## trigonal BaLaAl₂Ge₂ (P-3m1)
PET-OMat-S (machine-learned potential) results
remark: without LO-TO splitting
highest Γ-point phonon frequency: 339 1/cm

## orthorhombic ScTiCu₂ (Pmma)
SevenNet-l3i5 (machine-learned potential) results
remark: doubtful; without LO-TO splitting
highest Γ-point phonon frequency: 249 1/cm

## rhombohedral ordered CGe₀.₅Si₃.₅ (R3m)
PET-OMAD-S (machine-learned potential) results
remark: without LO-TO splitting
highest Γ-point phonon frequency: 725 1/cm

## triclinic Hg₂AsI₂ (P-1), at 8 GPa
rVV10 results
remark: without LO-TO splitting
highest Γ-point phonon frequency: 246 1/cm

## monoclinic Cu₂ZnIn₂Se₅ (Cm), on the lattice of Cu2CdIn2Se5
r2SCAN results
remark: without LO-TO splitting
highest Γ-point phonon frequency: 217 1/cm

## tetragonal Li₂N₃Br (P4/mbm)
PBEsol results
remark: without LO-TO splitting
highest Γ-point phonon frequency: 2255 1/cm

## hexagonal ordered Si₀.₅Sn₀.₅ (P6₃mc), -1.5% biaxial strain in the (0001) plane
GFN1-xTB (tight binding) results
remark: without LO-TO splitting
highest Γ-point phonon frequency: 369 1/cm

## LiYAl4 (P-3m1)
PET-OMat-S (machine-learned potential) results
remark: without LO-TO splitting
highest Γ-point phonon frequency: 381 1/cm

## LiS8 (C2/m)
r2SCAN+D3(BJ) results
remark: without LO-TO splitting
highest Γ-point phonon frequency: 715 1/cm

## SrO2 (Cmcm), +2.25% uniaxial strain along [001]
r2SCAN results
remark: without LO-TO splitting
highest Γ-point phonon frequency: 893 1/cm
measured: unstrained SrO2 (I4/mmm): highest zone-centre phonon = 865 cm⁻¹ (powder, Raman)

## trigonal PbHgSSe (P3m1)
PET-OMat-S (machine-learned potential) results
remark: without LO-TO splitting
highest Γ-point phonon frequency: 253 1/cm

## tetragonal Ta₅Rh (P4/mmm)
HSE12 results
remark: without LO-TO splitting
highest Γ-point phonon frequency: 197 1/cm

## orthorhombic Ir₆Zn₃ZrAl₂ (Immm), +1.5% biaxial strain in the (100) plane, other dimensions held
PET-OMat-S (machine-learned potential) results
remark: without LO-TO splitting
highest Γ-point phonon frequency: 287 1/cm

## BaNi2Cd (R-3m), on the lattice of BaRh2Cd
r2SCAN results
remark: without LO-TO splitting
highest Γ-point phonon frequency: 166 1/cm

## L12 Pt₃Cd
r2SCAN results
remark: without LO-TO splitting
highest Γ-point phonon frequency: 187 1/cm

## tetragonal Fr₂NbSeCl₅ (I4mm), +3% uniaxial strain along [001]
PBEsol results
remark: without LO-TO splitting
highest Γ-point phonon frequency: 332 1/cm